According to PBEsol, a (001)-cut slab of NiSi (nickel monosilicide) (thickness t ≈ 11 Å) has an a of 3.353 Å, a b-axis length of 5.114 Å, a mean NN distance of 2.258 Å and a vertical distance between the top and bottom atoms of 9.564 Å.

At the PBE level, Cd replacing Ga (Cd_Ga) (6-fold site) in GaAlGeO5 [Pc, monoclinic] (sublattice concentration 1/4) shows an a of 5.895 Å, a b-axis length of 8.263 Å, a cell parameter along the c axis of 10.26 Å, an average bond length at the dopant site (6 nearest neighbors) of 2.233 Å and a volume change per atom of 4.035 %.

According to r2SCAN, RuCo2NiSi8 [Cmmm, orthorhombic] has an a of 7.595 Å, a b-axis length of 10.99 Å, a cell parameter along the c axis of 3.787 Å, a density of 5.275 g cm⁻³, a mean NN distance of 2.312 Å and a Co–neighbour distance averaged over the 8 closest atoms of 2.303 Å.

According to r2SCAN+D3(BJ), Cl substituting for S in β-GaS [P63/mmc] (1 in 16) has an a of 3.580 Å, a cell parameter along the c axis of 15.52 Å, an average bond length at the dopant site (3 nearest neighbors) of 2.579 Å and a volume change per atom of 0.211 %.

At the r2SCAN level, Ba replacing K (Ba_K) in K3B2Nb3O12 [P31m, trigonal] (sublattice concentration 1/6) (remark: doubtful: two programs disagree under PBEsol) shows an a of 8.851 Å and a cell parameter along the c axis of 3.905 Å.

At the PBEsol level, Sn replacing Sc (Sn_Sc) (site 1 of 3) in Sc5GaN6 [C2/m, monoclinic] (sublattice concentration 1/10) shows an a of 16.25 Å, a b-axis length of 3.137 Å, a cell parameter along the c axis of 5.442 Å, an average bond length at the dopant site (6 nearest neighbors) of 2.220 Å and a volume change per atom of 0.389 %.

According to PBEsol, La replacing Sr (La_Sr) (site 3 of 3) in Sr5CdO6 [Pmmm, orthorhombic] (sublattice concentration 1/10) has an a of 3.638 Å, a b-axis length of 5.052 Å, a cell parameter along the c axis of 10.85 Å, an average bond length at the dopant site (6 nearest neighbors) of 2.452 Å and a volume change per atom of 2.488 %.

According to r2SCAN, N replacing C (N_C) (site 3 of 4) in Si5C4Ge [Cm, monoclinic] (sublattice concentration 1/12) has an a of 10.78 Å, a b-axis length of 3.159 Å, a cell parameter along the c axis of 8.001 Å, an average bond length at the dopant site (4 nearest neighbors) of 1.951 Å and a volume change per atom of -0.512 %.

At the r2SCAN level, hexagonal lithium peroxide [P63/mmc, hexagonal] shows an a of 3.105 Å and a cell parameter along the c axis of 7.580 Å. In experiments on it, a = 3.142, c = 7.65 Å (experimental geometry quoted from Föppl).

At the PBEsol level, TaVNbWO8 [Imm2] shows an a of 6.686 Å, a b-axis length of 6.775 Å, a cell parameter along the c axis of 5.791 Å, a density of 8.060 g cm⁻³, a mean NN distance of 1.947 Å and a closest atom–atom distance of 1.869 Å.

According to PBEsol, Hf2ZrN2 [P2/m] has an a of 5.556 Å, a b-axis length of 3.208 Å, a cell parameter along the c axis of 7.973 Å, a density of 11.44 g cm⁻³, a mean NN distance of 2.256 Å and a cell angle beta (conventional cell) of 103.4 deg.

According to PBEsol, Cu replacing Pd (Cu_Pd) in K2PdBr4 (potassium tetrabromopalladate(II)) [P4/mmm, tetragonal] (x_Cu = 25%) has an a of 7.328 Å, a cell parameter along the c axis of 4.259 Å, an average bond length at the dopant site (4 nearest neighbors) of 2.409 Å and a volume change per atom of -0.269 %.

According to PBE, Mn substituting for Fe (next to 2 Co, 4 Fe and 6 Ni) in Fe2CoNi2 [Cm] (7.14% Mn) has an a of 8.366 Å, a b-axis length of 2.509 Å, a cell parameter along the c axis of 6.200 Å, an average bond length at the dopant site (12 nearest neighbors) of 2.551 Å and a volume change per atom of 0.304 %.

According to PBEsol, SrAl2Si2 [P-3m1, trigonal] has an a of 4.179 Å, a cell parameter along the c axis of 7.341 Å, a density of 2.957 g cm⁻³, a mean NN distance of 2.646 Å and a closest atom–atom distance of 2.522 Å. Experimentally, it has a = 4.19, c = 7.429 Å (trigonal CaAl2Si2-type, powder XRD).

At the PBEsol level, Cl substituting for O in YAgO2 [P63/mmc] (1 in 16) shows an a of 3.517 Å, a cell parameter along the c axis of 12.26 Å, an average bond length at the dopant site (4 nearest neighbors) of 2.711 Å and a volume change per atom of 1.820 %.

At the r2SCAN level, Se replacing P (Se_P) in GaAlPAs [Pmm2, orthorhombic] (x_Se = 25%) shows an a of 4.010 Å, a b-axis length of 3.937 Å, a cell parameter along the c axis of 5.576 Å, an average bond length at the dopant site (4 nearest neighbors) of 2.540 Å and a volume change per atom of 2.106 %.

According to PBEsol, TaMo3N4 [C2/m] has an a of 12.37 Å, a b-axis length of 2.863 Å, a cell parameter along the c axis of 4.916 Å, a density of 10.90 g cm⁻³, a mean NN distance of 2.164 Å and a cell angle beta (conventional cell) of 113.4 deg.

At the PBE level, SnGe2O6 [C2] shows an a of 9.359 Å, a b-axis length of 5.053 Å, a cell parameter along the c axis of 5.954 Å, a density of 4.246 g cm⁻³, a mean NN distance of 1.788 Å and a cell angle beta (conventional cell) of 90.27 deg.

According to PBE, Pb substituting for Ga in Ta3Ga2 [P4/mbm] (1 in 12) has an a of 6.973 Å, a cell parameter along the c axis of 3.539 Å, an average bond length at the dopant site (9 nearest neighbors) of 2.811 Å and a volume change per atom of 1.988 %.

At the PBE+D3(BJ) level, SnGeS4 [P3m1, trigonal] shows an a of 3.540 Å and a cell parameter along the c axis of 11.56 Å.

According to rev-vdW-DF2, rhombohedral graphite (C) [R-3m] has an a of 2.466 Å and a cell parameter along the c axis of 9.921 Å. Experiment gives it a = 2.461, c = 10.061 Å (graphite β, rhombohedral, hexagonal axes).

According to PBEsol, C replacing N (C_N) (site 2 of 4) in GeSi2N4 [P21/m, monoclinic] (sublattice concentration 1/16) has an a of 7.771 Å, a b-axis length of 2.986 Å, a cell parameter along the c axis of 7.770 Å, an average bond length at the dopant site (3 nearest neighbors) of 1.841 Å and a volume change per atom of 1.239 %.

At the PBEsol level, Sr2TiReO6 [Fm-3m, cubic] shows an a of 7.850 Å.

According to r2SCAN+D3(BJ), N replacing S (N_S) (site 4 of 4) in TaMo3S8 [P-6m2, hexagonal] (x_N = 4.17%) has an a of 3.199 Å, a cell parameter along the c axis of 24.61 Å, an average bond length at the dopant site (3 nearest neighbors) of 2.017 Å and a volume change per atom of -0.554 %.

At the PBE level, P replacing As (P_As) in Hf3As2S3 [P-62m, hexagonal] (sublattice concentration 1/6) shows an a of 7.161 Å, a cell parameter along the c axis of 3.671 Å, an average bond length at the dopant site (6 nearest neighbors) of 2.816 Å and a volume change per atom of -0.967 %.

At the PBE level, Zn substituting for Al in B2 CoAl [Pm-3m] (6.25% Zn) shows an a of 2.853 Å, an average bond length at the dopant site (8 nearest neighbors) of 2.488 Å and a volume change per atom of 0.074 %.

According to PBE, a (010)-cut slab of HfTiSi2 (~10 Å thick, indexed on the ordered crystal's axes) has an a of 3.720 Å, a b-axis length of 6.752 Å, a mean NN distance of 2.519 Å and a vertical distance between the top and bottom atoms of 9.358 Å.

At the PBE level, N substituting for Ge in diamond-cubic Ge [Fd-3m] (3.12% N) shows an a of 5.707 Å, an average bond length at the dopant site (4 nearest neighbors) of 2.142 Å and a volume change per atom of -3.053 %.

At the PBE level, Au replacing Ag (Au_Ag) (site 1 of 2) in Ag3Cu3Sn2 [Pmm2, orthorhombic] (x_Au = 8.33%) shows an a of 4.555 Å, a b-axis length of 5.898 Å, a cell parameter along the c axis of 5.117 Å, an average bond length at the dopant site (12 nearest neighbors) of 2.920 Å and a volume change per atom of 0.135 %.

According to PBEsol, InCo [Pm-3m, cubic] has an a of 3.075 Å, a density of 9.920 g cm⁻³, a mean NN distance of 2.663 Å and a closest atom–atom distance of 2.663 Å.

According to PBEsol, Si3Ge5 [P-43m, cubic] has an a of 5.588 Å.

At the r2SCAN level, RbSrCO3F [P-6m2, hexagonal] shows an a of 5.291 Å, a cell parameter along the c axis of 4.794 Å, a density of 3.602 g cm⁻³, a mean NN distance of 1.847 Å and a closest atom–atom distance of 1.289 Å. In the lab, it shows a = 5.3, c = 4.79 Å.